{"compound": "Cs2VI3F", "space_group": "Immm", "system": "+3% strain applied along the [010] axis", "method": "r2SCAN", "min. optical phonon freq. at Γ (imag. as negative) [cm-1]": -39.15}
{"compound": "Ta3Mo5", "space_group": "Im-3m", "system": "same cell size and shape as V3Mo5", "method": "r2SCAN", "λ": 0.231, "electronic MFP λe (T = 300 K) [nm]": 22.43}
{"compound": "CdHg2Zn2Te5", "space_group": "Imm2", "method": "PBEsol", "remark": "doubtful: the gap is so narrow that the bands may be crossed or inverted", "calculated energy gap [eV]": 0.10}
{"compound": "Sc3Ni2Ga", "space_group": "P4/mmm", "method": "r2SCAN", "formation energy per atom [eV per atom]": -0.55}
{"compound": "VOCl2Br", "space_group": "C2/m", "method": "HSE06+D3(BJ)", "conduction-band effective mass [m₀]": 2.03}
{"compound": "Ba2AlTaO6", "space_group": "Fm-3m", "method": "r2SCAN+D3(BJ)-ATM", "εs": 23.3}
{"compound": "ramsdellite TiO2", "space_group": "Pnma", "system": "+2.4% equibiaxial strain in (100)", "method": "GFN1-xTB (tight binding)", "calculated minimum direct band gap [eV]": 2.046, "experiment": "unstrained TiO2 (anatase, I41/amd): smallest direct gap 3.98 eV (experiment quoted from earlier work)"}
{"compound": "RuSi", "space_group": "P4/nmm", "method": "LDA", "calculated energy gap [eV]": 0.00, "experiment": "RuSi (P213): band gap 0.26 eV (electrical transport)"}